Computed values

LDA gives cubic Ca2SiGeO6 (Fm-3m) (1/1 superlattice) a cell volume per atom of 9.4 Å³/atom.
PET-OMat-S (machine-learned potential) gives trigonal silver aluminum sulfide (AgAlS2) (P3m1) a cell volume per atom of 18.7 Å³/atom. In the lab, it shows a volume of 18.14 Å³/atom (diffraction).
GGA-PBEsol gives wolframite-type manganese molybdate a max. atomic spin moment ms of 3.724 μB.
r²SCAN predicts that tetragonal RuIrNi4Al2C (P4/mmm) (2/2 superlattice) has a cell volume per atom of 11.6 Å³/atom.
HSE gives a sheet of Pb2Bi2S5 (two layers, turned 180°, S over S) a theoretical direct gap Eg,dir of 1.426 eV.
HSE gives orthorhombic Y3PSbAs (Pmmn) (2/2 superlattice) a heat of formation of -1.65 eV/atom.
LDA gives SiGeO4 (I-4) (3 + 3 superlattice) a theoretical band-gap energy of 4.33 eV.
GGA-PBEsol predicts that MnCoFe6Pd2Ni2 (Pm) (1 + 1 superlattice) (remark: doubtful) has a volumetric mass density of 9.282 g/cm3, a mean nearest-neighbour (NN) spacing of 2.477 Å, an a-axis lattice constant of 4.423 Å, a b-axis length of 2.545 Å, a c-axis lattice parameter of 12.38 Å and an angle β between the conventional lattice vectors a and c of 90.29 deg.
EAM (force field) predicts that Ni2ZrTi (P-1) (4 + 4 superlattice) (remark: doubtful: it relaxed to a cell whose proportions differ from the given one's by over 8%) has a bulk modulus of 123 GPa.
r²SCAN predicts that MnRh (Pm-3m) has a magnetization M of 2.09 Bohr magnetons per atom.
TPSSh predicts that LaSF (P4/nmm) has a theoretical band-gap energy of 2.11 eV. As measured, it has an optical gap of 2.8 eV (at an unstated temperature).
PET-OMat-S (machine-learned potential) gives orthorhombic VWBC (Pmn2_1) (1/1 superlattice) a heat of formation of -0.04 eV/atom.
r2SCAN+D3(BJ) gives monoclinic Ca2AgMg (P2_1/m) an electronic density of states near the Fermi level (within about 0.4 eV) of 0.713 states/eV per atom.
r²SCAN predicts that tetragonal CeSnO4 (P4/nmm) (2/2 superlattice) has a harmonic mean of the directional hole effective masses of 1.350 mₑ.
PET-OMat-S (machine-learned potential) predicts that trigonal MnFeW2P4 (P-3m1) (1/1 superlattice) has a modulus of rigidity (Hill average) of 101.1 GPa, a Hill-averaged Young's modulus of 255.5 GPa, a max. Γ phonon freq. (computed cell) of 409.6 cm^-1, a Poisson's ratio (Voigt–Reuss–Hill average) of 0.264, a longitudinal sound velocity vl (polycrystalline) of 5.822 km/s and a vt (polycrystal) of 3.298 km/s.
r²SCAN gives tetragonal Zr4CoRh (P4/nmm) (2/2 superlattice) a magnetization M of 0.23 Bohr magnetons per atom.